DFT results

r²SCAN run on CaSO3 (Ama2) finished: bulk modulus B = 68 GPa
r²SCAN run on B20 ReSi finished: bulk modulus B = 266 GPa
r²SCAN run on intermetallic Ag₅Zn₄Ga (P4/mmm) finished: bulk modulus B = 102 GPa
r²SCAN run on intermetallic Ca₂Pd₄AgGa₃ (P-4m2) finished: bulk modulus B = 95 GPa
r²SCAN run on La₆C₂NF₃ (C2/m) finished: bulk modulus B = 83 GPa
r²SCAN run on lanthanum manganese zinc nitride La₂MnZnN (P4/mmm) finished: bulk modulus B = 80 GPa
r²SCAN+rVV10 run on SnAs₄Te₇ (P-3m1) finished: bulk modulus B = 36 GPa
r²SCAN+U+rVV10 run on thallium cobalt bromide Tl₂CoBr₄ (P2₁/m) finished: bulk modulus B = 17 GPa
r²SCAN+rVV10 run on intermetallic La₂Sn₃Bi₃ (Pmmm) finished: bulk modulus B = 58 GPa
r²SCAN+U run on 4H-SrMnO₃ (P6₃/mmc) finished: bulk modulus B = 140 GPa; vs experimental value: bulk modulus = 115.6 GPa (4-layer polytype, powder, synchrotron XRD in diamond anvil cell)
r²SCAN+rVV10 run on Ba₈Sb₄OF₂ (I4/mmm) finished: bulk modulus B = 40 GPa
r²SCAN run on SrZn2Al5 (Immm) finished: bulk modulus B = 66 GPa
r²SCAN run on manganese zirconium selenide MnZr₂Se₄ (C2/m) finished: bulk modulus B = 63 GPa
r²SCAN+rVV10 run on hafnium zirconium bismuth antimonide HfZrBiSb (P-6m2) finished: bulk modulus B = 99 GPa
r²SCAN run on HfZrAu (P4/mmm) finished: bulk modulus B = 135 GPa
r²SCAN run on thortveitite-type Ca₂As₂O₇ (C2/m) finished: bulk modulus B = 88 GPa
r²SCAN run on intermetallic ScZn₂ (Imma) finished: bulk modulus B = 87 GPa
r²SCAN run on nickel zinc sulfide Ni₅ZnS (P4/mmm) finished: bulk modulus B = 193 GPa
r²SCAN run on rhombohedral Al₄C₃ (R-3m) finished: bulk modulus B = 171 GPa; vs experimental value: bulk modulus = 233 GPa
r²SCAN+rVV10 run on GaSiTe (R-3m) finished: bulk modulus B = 35 GPa
r²SCAN run on lanthanum magnesium palladium antimonide La₂MgPd₄Sb₃ (P-4m2) finished: bulk modulus B = 96 GPa
r²SCAN+rVV10 run on intermetallic BaSr₂Ir (Cmcm) finished: bulk modulus B = 20 GPa
r²SCAN run on intermetallic SrCaSn (Pnma) finished: bulk modulus B = 32 GPa
r²SCAN run on intermetallic ScZrAl (P4/nmm) finished: bulk modulus B = 85 GPa